Calculated properties

At the DFT (r2SCAN) level, C$_{4}$NbV$_{5}$ (P4/m, tetragonal) shows a lattice parameter along the a axis of 5.771 Å, a lattice constant c of 2.941 Å, a mass density of 6.706 g/cm3 and an average distance from each atom to its closest neighbor of 2.175 Å. At the hybrid DFT (HSE06) level, BiCsSr (P4/nmm, tetragonal) (at 1 GPa) shows a computed energy band gap of 1.50 eV. At the GW (G0W0@HSE06) level, cinnabar-type mercury selenide (P3$_{2}$21, trigonal) shows a computed energy band gap of 1.74 eV. When HgSe (F-43m) is measured, the band gap is 0.0 eV (zero-gap material). At the DFT (r2SCAN) level, Ba$_{3}$GeS$_{4}$ (P4/mmm, tetragonal) shows a mass density of 4.186 g/cm3, an average distance from each atom to its closest neighbor of 2.965 Å, a lattice parameter along the a axis of 4.428 Å, a lattice constant c of 12.40 Å and a mean bond length between the Ge site and its 6 nearest neighbours of 3.041 Å. According to hybrid DFT (HSE06), CdPb$_{2}$SSe$_{2}$ (I4mm, tetragonal) (+1.6% (001) biaxial strain, out-of-plane dimension fixed) has a computed energy band gap of 0.64 eV. At the DFT (LDA) level, Ge$_{3}$H$_{3}$InO$_{6}$ (R3m, rhombohedral) (remark: doubtful: it includes the strain energy of another functional's geometry) shows an E$_{f}$ of -1.17 eV per atom. At the DFT (LDA) level, MnP$_{2}$W (P6$_{3}$/mmc, hexagonal) (remark: without LO-TO splitting) shows a highest Γ-point phonon frequency of 427 cm-1. According to DFT-PBEsol, AlGaNp (P6/mmm, hexagonal) (+1.2% biaxial strain parallel to (0001)) has a near-Fermi-level density of states (DOS, window half-width ≈ 0.4 eV) of 1.567 states/eV per atom, a spin polarization near the Fermi level of 39.26 %, a maximum spin magnetic moment on a single atom of 3.278 μ_B, an energy relative to the unstrained structure of 2.743 meV/atom and a mean in-plane stress σ$_{∥}$ (positive = tensile) of 1.987 GPa. At the SevenNet-l3i5 (machine-learned potential) level, F$_{6}$HoKNaRb (P4$_{2}$/mmc, tetragonal) shows a volume per atom of 18.0 A^3/atom. At the rigid-ion Morse (force field) level, GeO$_{4}$Ti (C2/m, monoclinic) (C2/m ordering, 75% unlike pairs) shows a ΔE relative to the C2/m ordered structure (25% unlike pairs) of -5.769 meV/atom. According to DFT-PBEsol, mercury telluride (P6$_{3}$/mmc, hexagonal) (remark: doubtful) has a mean carrier speed at the Fermi energy of 3.300 10⁵ m/s. At the DFT-PBEsol level, GeNbZn$_{2}$ (P4/mmm, tetragonal) (remark: without LO-TO splitting) shows a highest Γ-point phonon frequency of 239 cm-1. At the hybrid DFT (HSE06) level, anti-ThCr2Si2-type BiGd$_{2}$O$_{2}$ (-2% biaxial strain parallel to (001)) shows a volume per atom of 20.3 A^3/atom. According to DFT-PBEsol, N$_{3}$SiSr$_{3}$ (R$\bar{3}$, rhombohedral) has an E$_{f}$ of -0.96 eV per atom. According to DFT-PBEsol, CoGe$_{2}$NiTi$_{2}$ (Pmc2$_{1}$, orthorhombic) has a Debye temperature from elastic constants of 481.8 K. According to PET-OMat-S (machine-learned potential), ScCu2TaO6 (R3) has a volume per atom of 11.3 A^3/atom. At the hybrid DFT (HSE06) level, Cl$_{4}$In$_{2}$NaTl (P2/m, monoclinic) shows a computed smallest direct gap of 2.035 eV. At the hybrid DFT (HSE06) level, CuHfPSi (P4/nmm, tetragonal) shows a computed energy band gap of 0.00 eV. According to MACE-MPA-0 (machine-learned potential), Ag$_{8}$Cd (I4/mmm, tetragonal) has a lowest optical phonon frequency at Γ (imaginary shown as negative) of 79.47 cm-1. According to SevenNet-l3i5 (machine-learned potential), CaCoZn$_{3}$ (Pm$\bar{3}$m, cubic) has an E$_{f}$ of -0.06 eV per atom. According to DFT (r2SCAN), LaN$_{2}$OTa (Fmmm, orthorhombic) has a volume per atom of 13.2 A^3/atom. According to BKS (force field), silica (I4$_{1}$/amd, tetragonal) (initial symmetry I41/amd) has a volume per atom of 20.5 A^3/atom. In experiments on SiO2 (P3121), the volume is 12.62 Å³/atom (diffraction). According to DFT (r2SCAN), L21 AlNi$_{2}$V has a bulk modulus B of 200 GPa. According to DFT-PBEsol, FPoTl$_{3}$ (Pm$\bar{3}$m, cubic) has a volume per atom of 28.4 A^3/atom.